Computed values

## NaCd2AlS4 in I-42m, on the lattice of NaMg2AlS4
GGA-PBEsol results
static dielectric constant: 8.1

## Sr₂Sn₃O₈ in C2/m, no. 12
r²SCAN+D3(BJ)-ATM results
static dielectric constant: 8.7

## K2BaSrSb2 in P-4m2
GGA-PBEsol results
remark: doubtful
static dielectric constant: 9.8

## KRbTl2O2 in Cm
GGA-PBEsol results
static dielectric constant: 10.3

## Rb₂K₂BeAsP in R3m, no. 160, [112̄0] axis strained uniaxially by -1%
GGA-PBEsol results
remark: doubtful
static dielectric constant: 8.5

## tetragonal SrWO₄
r2SCAN meta-GGA results
static dielectric constant: 8.7
expt.: static permittivity = 8.6 (powder, microwave permittivity measurement)

## Li2GaRhO4 in P2/m
r2SCAN meta-GGA results
static dielectric constant: 17.4

## K₅PS in P4/mmm, no. 123
GGA-PBEsol results
remark: doubtful
static dielectric constant: 16.3

## pyrochlore Lu₂Ti₂O₇
r2SCAN meta-GGA results
static dielectric constant: 277.7

## ilmenite-type CaSnO₃, under biaxial strain of +2% in the (0001) plane
GGA-PBEsol results
static dielectric constant: 11.7
expt.: unstrained CaSnO3 (perovskite, Pnma): static permittivity = 14 (ceramic, 293 K, at 1 MHz)

## antiperovskite Mg₃NBi
GGA-PBEsol results
remark: doubtful
static dielectric constant: 30.7

## CaAl₂Te₂Se₂ in Pnc2, no. 30
r2SCAN meta-GGA results
static dielectric constant: 14.7

## TaNbAs2O10 in Amm2
r2SCAN meta-GGA results
static dielectric constant: 13.8

## Na₂LiInBr₄Cl₂ in P1, no. 1
GGA-PBEsol results
static dielectric constant: 6.8

## GeN in Pnnm, no. 58
r²SCAN+D3(BJ) results
static dielectric constant: 10.2

## BaRhO₆I in P312, no. 149, sheared by +2.25% between the [112̄0] and [0001] axes
GGA-PBEsol results
static dielectric constant: 11.2